Computed values

CePd2Ge2 (I4/mmm) by r2SCAN (remark: without LO-TO splitting) -> ω_max(Γ) 235 1/cm
rock salt LiI by RPBE (remark: without LO-TO splitting) -> ω_max(Γ) 79 1/cm; vs measured: LiI (Fm-3m): highest zone-centre phonon = 144 cm⁻¹ (film, far-infrared transmission)